First-principles data

r²SCAN run on (0001)-oriented FeCo3Ni3 surface [P63/m] finished: work function = 4.95 eV
r²SCAN run on Zr6ZnSn [P-6m2] finished: G = 45 GPa, Young's modulus E = 117 GPa
r²SCAN run on MnZnSb [P21/m] finished: G = 37 GPa, Young's modulus E = 92 GPa
HSE run on chalcopyrite LiInTe2 finished: computed direct band gap = 2.32 eV [lab value: band gap = 1.46 eV (chalcopyrite)]
LDA, by the generalised Bloch theorem run on MnAl4 [I4/m] finished: spin-spiral energy gain over the lowest collinear state from the generalized Bloch theorem = 0.0 meV per magnetic atom
r2SCAN+U run on pyrophanite (MnTiO3) [R-3] finished: bulk elastic modulus = 176 GPa [lab value: bulk modulus = 170 GPa]
r²SCAN run on Fe2Ge [P-3m1] finished: E_f = 0.04 eV/atom
r²SCAN run on MgCu2-type SrAl2 [Fd-3m], (331) surface finished: work function = 2.86 eV